Calculated properties

Calculations on rock-salt ZnO (space group Fm-3m) (+2% biaxial strain in the (111) plane, other dimensions held) with PBE0@PBE yield a calculated smallest direct gap of 3.626 eV. Experiment gives unstrained ZnO (P63mc) a band gap of 3.25 eV. Calculations on Nb3Hf3C4 (space group P3m1) with optB88-vdW yield a density of states within about 0.2 eV of the Fermi level of 0.511 states/eV per atom. Calculations on BiSb3SeTe5 (space group Cm) (biaxial ε∥ = +2.4%, (010) plane) with PBE+D3(BJ) yield an energy relative to the unstrained cell of 7.713 meV/atom and a mean in-plane stress, positive in tension of 1.536 GPa. Calculations on V2InLiO7 (space group C2) with r²SCAN yield a net magnetic moment of 0.00 μB/atom. With PBE, we obtain for Ba2CdWO6 (space group Fm-3m) (on the lattice of Ba2CoWO6) a calculated band gap of 2.94 eV. With PET-OMAD-S+D3(BJ) (machine-learned potential), we obtain for PtZrS4 (space group C2/m) (+1.6% uniaxial deformation along [001]) a volume of 18.7 Å³/atom. Calculations on MoW (space group R3) (+0.5% uniaxial deformation along [1-100]) with PBE yield a density of states within about 0.2 eV of the Fermi level of 0.423 states/eV per atom, an energy relative to the unstrained cell of 0.260 meV/atom and a uniaxial stress, positive in tension of 1.345 GPa. With revPBE, we obtain for CrB-type CaSi a calculated band gap of 0.00 eV. With PBE, we obtain for SnGeO4 (space group I-4) a formation energy of -1.47 eV/atom. With PBEsol, we obtain for CrNaSe2 (space group R-3m) (-1.5% uniaxial deformation along [1-100]) a net magnetic moment of 0.75 μB/atom. In experiments on unstrained CrNaSe2 (R-3m), the saturation moment per atom is 0.75 μB (single crystal, in a saturating field, 2 K, SQUID magnetometry). Calculations on CdCs2S2O6 (space group R-3m) with SevenNet-0+D3(BJ) (machine-learned potential) yield a volume of 17.3 Å³/atom. With PET-OMAD-S (machine-learned potential), we obtain for Mo3NbC3Si (space group Immm) a volume of 11.8 Å³/atom. Calculations on zinc-blende InP (+1.2% [110]/[001] shear strain) with PET-MAD-S 1.6 (machine-learned potential) yield a lowest optical phonon at the zone centre (negative if imaginary) of 290.2 cm⁻¹. With PBE, we obtain for VTiO4 (space group I-4m2) (initialized in the I-4m2 phase) a lattice constant a of 3.771 Å, a lattice constant c of 9.577 Å, a density of 3.970 g/cm³, a mean distance to the nearest neighbour of 1.929 Å and a shortest distance from V to another atom of 1.922 Å. With SCAN, we obtain for an atomically thin sheet of Pb2Sn2S3Te (remark: doubtful) an electron affinity of 2.76 eV. With PBE, we obtain for NbRu2Ti (space group Fm-3m) a density of 9.299 g/cm³, a mean distance to the nearest neighbour of 2.709 Å, a lattice constant a of 6.257 Å and a mean distance from the Ti site to its 8 nearest neighbours of 2.709 Å. Calculations on WVCN (space group R3m) (+2% uniaxial deformation along [0001]) with r²SCAN yield a lattice constant a of 3.015 Å, a lattice constant c of 15.12 Å, a density of 10.92 g/cm³, a mean distance to the nearest neighbour of 2.065 Å, a shortest distance from W to its first shell of neighbours of 2.151 Å and a longest distance from W to its first shell of neighbours of 2.168 Å. Calculations on WNbS4 (space group P-6m2) with PBE+D3(BJ) yield a volume of 18.0 Å³/atom. Calculations on Zn2HgMg2Te5 (space group R3m) (25% unlike-species pairs, R3m ordering) with PBE yield a density of 5.129 g/cm³ and a mean distance to the nearest neighbour of 2.739 Å. With WC, we obtain for cubic perovskite MgCsF3 (uniaxial strain ∥ [111]: +3%, transverse dimensions constant) a mean electron effective mass of 0.43 m_e. Calculations on Pd2SeS3 (space group Pc) with rev-vdW-DF2 yield a volume of 19.5 Å³/atom. With PBE, we obtain for NbTaN2 (space group P-6m2) (biaxial ε∥ = -3.6%, (0001) plane) a volume of 10.4 Å³/atom. With PBE, we obtain for Mo3TiN4 (space group P-6m2) (biaxial ε∥ = +1.5%, (0001) plane) a density of states within about 0.2 eV of the Fermi level of 0.487 states/eV per atom, an energy relative to the unstrained cell of 8.413 meV/atom and a mean in-plane stress, positive in tension of 8.923 GPa. Calculations on tetragonal ZrO2 (+2.4% uniaxial deformation along [110]) with LDA (remark: doubtful) yield a hole mass (harmonic mean over directions) of 1.350 m_e. With WC, we obtain for Al3GaN4 (space group P3m1) (-0.8% uniaxial deformation along [0001]) a calculated band gap of 3.31 eV. Experimentally, Al0.75Ga0.25N (alloy, wurtzite, P63mc) has a band gap of 5.25 eV (film, 300 K, deep-UV photoluminescence). Calculations on Ge7Si (space group P3m1) (biaxial ε∥ = +1%, (0001) plane) with Tersoff (force field) yield a volume of 22.6 Å³/atom. Calculations on Al3P2As (space group P3m1) (-1% uniaxial deformation along [0001]) with PBE+D3(BJ) yield an energy relative to the unstrained cell of 0.964 meV/atom and a uniaxial stress, positive in tension of -1.463 GPa. Calculations on NaCl-type NaH with r2SCAN+D3(BJ)-ATM yield a mean electronic relative permittivity of 2.893, a long-wavelength refractive index (mean over directions) of 1.701 and a birefringence (extraordinary less ordinary index) of 0.000. In experiments on it, the refractive index is 1.47 (B1, at 589 nm). Calculations on TaZrSiGe (space group Pmm2) (biaxial ε∥ = -0.5%, (010) plane) with PBEsol yield a volume of 16.9 Å³/atom. Calculations on LuIn2GaO6 (space group R3) with SevenNet-l3i5 (machine-learned potential) yield a volume of 12.5 Å³/atom. Calculations on NiCoSi (space group Pnma) with PBE yield a formation energy of -0.49 eV/atom. With LDA, we obtain for Sc2YN3 (space group I4/mmm) a volume of 12.0 Å³/atom.